Computed values

Within r2SCAN+rVV10, Ba2 Cu1 O4 Pd1 [Amm2, #38] is found to have a V/N of 17 Å3/atom.
Within r2SCAN+D4, P4 S13 [P1, #1] is found to have a V/N of 28 Å3/atom.
gallium tantalate [Cmmm, #65] was studied in r2SCAN, where its V/N equals 11 Å3/atom.
Within r2SCAN+rVV10, ZnBeF4 [I41/a] is found to have a V/N of 9 Å3/atom.
RaTiO3 [Cmc21] was studied in r2SCAN, where its V/N equals 19 Å3/atom.
Within r2SCAN+U, NiCrVO6 [Cm] is found to have a V/N of 12 Å3/atom.
Within r2SCAN+U, Co1 F1 O3 V1 [Pc, #7] is found to have a V/N of 11 Å3/atom.
Nb1 Se4 Zr1 [P2/m, #10] was studied in r2SCAN+rVV10, where its V/N equals 24 Å3/atom.
Within r2SCAN, Fe1 Ge1 Na2 S4 [I-42m, #121] is found to have a V/N of 20 Å3/atom.
Within r2SCAN, Cd1 Mg1 S2 [P2_13, #198] is found to have a V/N of 22 Å3/atom.
Within r2SCAN, HfNbIr2Si2 [Pmn21] is found to have a V/N of 15 Å3/atom.
Gd2 Li1 Na1 O4 [P2/c, #13] was studied in r2SCAN, where its V/N equals 14 Å3/atom.
NaCl-type holmium monosulfide was studied in r2SCAN, where its V/N equals 20 Å3/atom. Experimentally, it has a volume of 20.10 Å³/atom (diffraction).
Br6 Cr1 Mn1 Na1 [F-43m, #216] was studied in r2SCAN+U, where its V/N equals 31 Å3/atom.
Within r2SCAN+D4, Al1 Ge2 I7 [P31m, #157] is found to have a V/N of 49 Å3/atom.
Al1 Ge1 Na1 O4 [P2/m, #10] was studied in r2SCAN+rVV10, where its V/N equals 10 Å3/atom.
Fe1 O6 Ru1 Sr2 [P4/mmm, #123] was studied in r2SCAN, where its V/N equals 12 Å3/atom.
Within PBE, α-cristobalite SiO2 [P41212] is found to have a V/N of 15 Å3/atom. As measured, it has a volume of 14.40 Å³/atom (338 K, diffraction).
Within r2SCAN+rVV10, Bi1 O5 Pb3 Tl1 [P4/nmm, #129] is found to have a V/N of 20 Å3/atom.
Within r2SCAN, NbCoB2 [Pnma] is found to have a V/N of 10 Å3/atom. Experimentally, it has a volume of 9.72 Å³/atom (diffraction).
Within r2SCAN, Ni1 P1 Rh1 [P-62m, #189] is found to have a V/N of 12 Å3/atom.
Within PBE, Ag1 F4 [R-3m, #166] is found to have a V/N of 19 Å3/atom.
Within r2SCAN, NaMo2O6 [Cmcm] is found to have a V/N of 13 Å3/atom.
chalcopyrite ZnSnAs2 [I-42d] was studied in PBE, where its V/N equals 26 Å3/atom. Experimentally, it has a volume of 25.04 Å³/atom (diffraction).